| Crystal | Space group | System | experimental value | Functional | Remark | Result |
|---|---|---|---|---|---|---|
| ordered Sn0.5Ge0.5 | #186 | - | - | LAK | doubtful: it includes the strain energy of another functional's geometry | ΔEf 0.07 eV per atom |
| Al2BN3 | #156 | at 8 GPa | - | mBJ | - | electron effective mass m* 0.41 m0 |
| ordered ScIn0.5Ga0.5Se3 | #164 | - | - | SevenNet-l3i5 (machine-learned potential) | without LO-TO splitting | highest Γ-point phonon frequency 271 cm^-1 |
| SnMg2PBr3 | #123 | - | - | PBEsol | - | DOS within ~0.2 eV of EF 0.144 states/eV per atom |
| Co3Al5 | #229 | - | - | r2SCAN+rVV10 | - | calculated band-gap energy 0.00 eV |
| Ta2ZrN3 | #12 | - | - | PBE | - | shortest Ta nearest-neighbour distance 2.165 Å; longest Ta bond length in the first coordination shell 2.252 Å |
| scheelite-type yttrium orthovanadate | #88 | - | - | PBE+U | doubtful | electron effective mass m* 2.25 m0 |
| MnVTi | #74 | on the lattice of ZrVMn | - | r²SCAN | - | DOS within ~0.2 eV of EF 0.595 states/eV per atom |
| zinc blende boron phosphide | - | +0.75% biaxial strain in the (001) plane | - | PBEsol | - | ΔE vs. the undeformed cell 1.544 meV atom⁻¹; mean biaxial stress (tension positive) 2.759 GPa |
| SnRuSr2O6 | #87 | +1.6% uniaxial strain along [001] | - | SevenNet-0 (machine-learned potential) | - | volume per atom 13.3 Å³/atom |
| Fe2CeDySi2 | #99 | - | - | PET-OMat-S (machine-learned potential) | - | ΔEf -0.62 eV per atom |
| BaPbNb2O6 | P4mm | - | - | PBE | doubtful: it includes the strain energy of another functional's geometry | ΔEf -2.59 eV per atom |
| AlGa2P3 | I-4m2 | - | - | PBEsol | - | ρ_calc 3.551 g/cc; mean distance to the closest neighbouring atom 2.358 Å; a-axis lattice constant 3.853 Å; c 16.34 Å; average distance from the Al site to its 4 nearest neighbors 2.362 Å |
| hcp Cu | P63/mmc | +0.75% biaxial strain in the (10-10) plane | unstrained Cu (Fm-3m): volume = 11.79 Å³/atom (293 K, diffraction) | LDA | - | volume per atom 10.9 Å³/atom |
| tetragonal zinc difluoride | - | - | C44 = 39.5 GPa, Poisson's ratio = 0.341 (rutile, 298 K, Hill average of single-crystal constants, ultrasonic pulse), longitudinal speed of sound = 5.643 km/s (rutile, 296 K, isotropic Hill average from single-crystal elastic constants, ultrasonic pulse), transverse speed of sound = 2.82 km/s (rutile, 296 K, isotropic Hill average from single-crystal elastic constants, ultrasonic pulse), Debye temperature = 280 K (effective value from Lamb-Mössbauer factor, 67Zn Mössbauer recoil-free fraction) | PBE | - | elastic stiffness coefficient c44 32.25 GPa; ν_VRH 0.344; speed of sound (longitudinal, polycrystalline) 5.550 km/s; transverse wave speed cT in a polycrystalline solid 2.710 km/s; Debye temperature (elastic) 393.2 K |
| LuYSi2O7 | #5 | -1.6% uniaxial strain along [001] | - | PET-MAD-S 1.6 (machine-learned potential) | - | volume per atom 12.7 Å³/atom |
| Nb2ZrBa3O9 | #164 | - | - | r²SCAN | - | calculated band-gap energy 0.00 eV |
| NiRu | #10 | - | - | LDA | - | DOS within ~0.2 eV of EF 1.348 states/eV per atom |
| WMo3Te8 | P-6m2 | - | - | PBE | - | electron effective mass m* 0.50 m0 |
| HfTiN | Pmn21 | +3.6% uniaxial strain along [010] | - | PBEsol | doubtful: the average over energy may be far from the value at the Fermi level itself, and can even change the other way | DOS within ~0.2 eV of EF 0.504 states/eV per atom |
| WHfC | #156 | - | - | PBEsol | without LO-TO splitting | highest Γ-point phonon frequency 654 cm^-1 |
| ZnGa2Se4 | Ama2 | +0.5% biaxial strain in the (001) plane | unstrained ZnGa2Se4 (phase not stated): band gap = 2.2 eV (298 K, approximate) | HSE06@PBE | - | calculated band-gap energy 1.71 eV |
| bismuth pentafluoride | #87 | - | - | PET-OMat-S+D3(BJ) (machine-learned potential) | - | isotropic shear modulus μ (Hill approximation) 17.81 GPa; Young's modulus (Voigt–Reuss–Hill average) 42.57 GPa; elastic stiffness coefficient c11 22.30 GPa; elastic stiffness coefficient c12 9.24 GPa; elastic stiffness coefficient c13 3.37 GPa; elastic stiffness coefficient c33 207.1 GPa |
| dicobalt silicide | #194 | at 16 GPa | Co2Si (α (orthorhombic), Pnma) at ambient pressure: density = 7.42 g/cm³ | PBEsol | - | a-axis lattice constant 3.779 Å; c 4.721 Å; ρ_calc 8.300 g/cc; mean distance to the closest neighbouring atom 2.241 Å; average distance from the Co site to its first coordination shell 2.414 Å |